Co3GeSnS2 (space group #166), -1.5% biaxial strain in the (0001) plane by LDA (remark: doubtful: the smearing may have much effect on the result) → magnetic moment per atom 0.00 Bohr magnetons per atom
MgCdZn4O6 (space group #10), +0.8% biaxial strain in the (001) plane by GGA-PBE → electron effective mass m* 0.17 m0
GeC2O6 (space group C222) by r²SCAN (remark: doubtful: it includes the strain energy of another functional's geometry) → formation energy per atom -0.98 eV/atom
Mg3Hg2ZnSe6 (space group P3m1) by PET-OMAD-S (machine-learned potential) (remark: without LO-TO splitting) → highest-frequency Γ mode without LO–TO splitting 302 cm^-1
MgZnO2 (space group P3m1) by B3LYP+D4 → computed bandgap energy 4.03 eV [experiment: MgZnO2 (alloy, P63mc): band gap = 4.5 eV (film)]
CdMgSSe (space group #160) by GGA-PBEsol → minimum optical phonon frequency ω_min at the Γ point (imaginary modes negative) 53.59 cm^-1
Tl3TiF6 (space group #225) by GGA-PBE → computed bandgap energy 0.00 eV
SrMgCuAs2 (space group #156) by GGA-PBEsol → formation energy per atom -0.62 eV/atom
MnBi2S2Te2, isolated sheet by PW91 → maximum site-projected spin moment 4.548 Bohr magnetons
MnVO2S2 (space group #6), at 8 GPa by PW91 → magnetic moment per atom 0.65 Bohr magnetons per atom
Ge3Sn2C3 (space group P3m1), +3.6% uniaxial strain along [0001] by LAK → electronic DOS in a window of about ±0.2 eV centered on the Fermi energy 0.281 states/eV per atom
Ru2FeBi (space group #225) by r²SCAN → formation energy per atom 0.30 eV/atom
Re2VS4Se2, isolated sheet by GGA-PBE (remark: doubtful) → workfunction 3.97 eV
alpha-Al2O3 (space group R-3c), -3.6% biaxial strain in the (0001) plane by MACE-MPA-0 (machine-learned potential) → atomic volume 8.3 Å3/atom [experiment: unstrained Al2O3 (R-3c): volume = 8.50 Å³/atom (diffraction)]
VSSe, isolated sheet by PW91 (remark: doubtful) → electron affinity χ 5.37 eV
lithium bismuthate (space group #167) by mBJ → electron effective mass m* 0.67 m0